Calculated properties

Crystal; Symmetry; System; Theory; Remark; Result; experiment
brannerite-type ZnV2O6; C2/m; interstitial V; r2SCAN with HSE06 band edges; further charges may be stable; "unpaired electron count at charge +5 0.00; unpaired electron count at charge +4 1; unpaired electron count at charge +2 3; unpaired electron count at charge +1 2"; -
Mg4Se3S; Pmn21; (010) surface, ending in Mg2Se2 over Mg2SeS; r2SCAN+rVV10; -; "filled surface-state position with respect to the VB maximum 0.36 eV; tensile surface stress τ averaged over in-plane directions 0.1 N/m"; -
Zr2Cu; #139; dilute solid solution of sulfur; r2SCAN; "it replaces Cu; with a chemical potential of -0.38 eV for the replaced atom"; solution energy relative to the elemental solute -2.53 eV; -
CdI2-type zirconium diselenide; -; -; r2SCAN+rVV10; -; formation enthalpy -1.57 eV atom⁻¹; -
Au3SnP7; #11; S-for-P substitution (SP), 4f site at (0.28, 0.09, 0.2); HSE06; -; "transition level ε(0/+1) measured from the VBM 0.46 eV; transition level ε(0/+1) measured down from the CBM 0.01 eV"; -
GeSeS; #14; N-for-Se substitution (NSe); r2SCAN+rVV10 with HSE06 band edges; -; "transition level ε(-1/0) measured from the VBM 1.08 eV; transition level ε(-1/0) measured down from the CBM 1.53 eV"; -
CuSiF6·4H2O (001) surface; #14; terminated by FH2 over FO; r2SCAN+rVV10; -; γ_surf 0.39 J/m2; -
Ca2Fe3O8; #2; neutral Fe monovacancy (VFe), Fe-rich chemical potentials, position 2i, (x, y, z) = (0.49, 0.29, 0.02); r2SCAN+U; -; formation energy 6.14 eV; -
calcium ferrate(IV); #14; (10-1) facet, terminated by 2 O over O; r2SCAN; -; γ_surf 1.03 J/m2; -
monoclinic gallium oxide; -; Al–N complex (AlGa–NO); HSE06; "Al_Ga–N_O(+4) has rearranged away from the named sites; the host may rearrange around Al_Ga–N_O(+4)"; magnetic moment (q = +4) 1 μB; -
YSc3O6; #11; Cl-for-O substitution (ClO), reduced coordinates (0.12, 0.25, 0.96), position 2e; r2SCAN with HSE06 band edges; -; "transition level ε(0/+1) measured from the VBM 4.23 eV; transition level ε(0/+1) measured down from the CBM 0.04 eV"; -
Cu2SbTe2; #194; -; r2SCAN+rVV10; -; "exfoliation energy 32.5 meV/Å²; E_exfol/atom 95 meV/atom; single-layer electronic density of states at the Fermi energy 0.82 per eV per atom; monolayer work function 5.03 eV; monolayer thickness between outermost atomic centers 5.01 Å"; -
BaBi2O4; #12; F-for-O substitution (FO), lattice site 4i, frac. coords [0.34, 0, 0.58]; r2SCAN+rVV10 with HSE06 band edges; -; "E_ZPL (hole capture, initial charge -1) 3.09 eV; structural relaxation energy after a defect of charge -1 captures a hole 0.63 eV; average vibrational quantum for hole capture by a center of charge -1 42 meV; lower bound on the electron–phonon coupling strength (Huang–Rhys S) for hole capture at defect charge -1 14.9; classical barrier for nonradiative hole capture in charge state -1 2.42 eV; photoluminescence peak energy for radiative recombination of a valence-band hole with the defect in charge state -1 2.46 eV"; -
wurtzstannite copper cadmium germanium sulfide; -; Al-for-Ge substitution (AlGe), optimal growth conditions for forming the defect; r2SCAN with HSE06 band edges; -; "defect formation energy of the 0 charge state for EF at the valence band edge 1.02 eV; defect formation energy of the -1 charge state for EF at the valence band edge 1.11 eV"; -
HfTi2Ni4Sb4 (001) surface; #121; terminated by HfSb2 over 2 Ni and, on the other side, terminated by 2 Ni over Sb; r2SCAN; -; "average surface energy 1.74 J/m2; isotropic part of the mean tensile surface stress 1.1 N/m"; -
4H-silicon carbide; -; Mg–vacancy complex (MgSi–VSi); HSE06; "Mg_Si–v_Si(-2) can rearrange into a lower defect; Mg_Si–v_Si can rearrange into a lower defect; another spin is within 0.1 eV"; magnetic moment (q = -2) 2 μB; -
ScHfSb (001) surface; #129; terminated by Sc over Sb; r2SCAN; -; γ_surf 0.81 J/m2; -
Ag2CdSiTeSe3; #8; Si monovacancy (VSi); HSE06; further charges may be stable; "transition level ε(0/+2) measured from the VBM 0.49 eV; transition level ε(0/+2) measured down from the CBM 0.72 eV; transition level ε(-2/0) measured from the VBM 1.08 eV; transition level ε(-2/0) measured down from the CBM 0.13 eV"; -
Sr2Co0.75Ca0.25WO6; #2; randomly substituted solid solution; r2SCAN+U; -; "mixing energy 5.6 meV/atom; mixing enthalpy interaction parameter 0.298 eV per shared site; ρ 6.59 g/cm³; relative volume deviation from Vegard's law 0.0 %"; -
GaPSeS3; #1; N-for-S substitution (NS), under growth conditions most conducive to the defect, on the 1a site at (0.36, 0.86, 0.26); r2SCAN with HSE06 band edges; further charges may be stable; formation energy for EF in the middle of the band gap 1.81 eV; -
AgZn2GaO4; I-42m; Ni on Zn's site; r2SCAN with HSE06 band edges; further charges may be stable; "E_ZPL (hole capture, initial charge 0) 0.86 eV; structural relaxation energy after a defect of charge 0 captures a hole 0.32 eV; average vibrational quantum for hole capture by a center of charge 0 33 meV; lower bound on the electron–phonon coupling strength (Huang–Rhys S) for hole capture at defect charge 0 9.8; classical barrier for nonradiative hole capture in charge state 0 0.22 eV; photoluminescence peak energy for radiative recombination of a valence-band hole with the defect in charge state 0 0.53 eV"; -
Rb2Li14Pb3O14; #71; Pb-on-Li antisite (PbLi), Wyckoff position 16o (0.23, 0.34, 0.13); r2SCAN with HSE06 band edges; further charges may be stable; FWHM at 300 K of the luminescence from electron capture by a centre of charge +3 0.61 eV; -
beta-silicon nitride; -; Al–Mg complex (AlSi–MgSi); HSE06; shallow levels aren't counted; lowest stable charge state q_min -3 e; -
podlesnoite (BaCa2(CO3)2F2); -; (100) facet, terminated by CaO over 2 O, from the bulk band edges; HSE06; -; electron affinity -0.37 eV; -
scheelite-type HfSiO4; I41/a; (101) surface, ending in HfO over O, from the bulk band edges; HSE06; -; electron affinity 0.65 eV; -
HfNb2C3; #164; -; r2SCAN; -; formation enthalpy -0.80 eV atom⁻¹; -
cuspidine (Ca4Si2O7F2); -; interstitial F (F_i), optimal growth conditions for forming the defect; r2SCAN with HSE06 band edges; -; formation energy for EF in the middle of the band gap 0.64 eV; -
Mn5Si3-type Y5Si3 (0001) surface; -; terminated by half a plane of Y over Y3Si3; r2SCAN; -; E_vac − EF 2.35 eV; Y5Si3 (P63/mcm): work function = 3.5 eV
Yb2Cr2C3 (100) surface; #12; terminated by C over Cr; r2SCAN; -; γ_surf 1.73 J/m2; -
silicon; -; Se–Cl complex (Se_Si–Cl_i); r2SCAN; -; complex binding energy (Se_Si (q = 0) + Cl_i (q = +1) → (Se_Si-Cl_i) (q = +1), positive if bound) 1.36 eV; -
orthorhombic perovskite lanthanum yttrium oxide; -; self-trapped hole polaron; r2SCAN; -; "polaron binding energy 0.43 eV; trap level above the valence band edge 1.52 eV; lattice deformation energy 1.02 eV; hopping activation energy Ea 0.13 eV"; -
ordered Hf0.5Zr0.5O2; #7; Al–Ta complex (AlZr–TaHf), ordered arrangement of the alloy atoms; r2SCAN; "some electrons of Al_Zr–Ta_Hf(-4) may be the host's own; some electrons of Ta_Hf(-3) may be the host's own"; complex binding energy (Al_Zr (q = -1) + Ta_Hf (q = -3) → (Al_Zr-Ta_Hf) (q = -4), positive if bound) -0.16 eV; -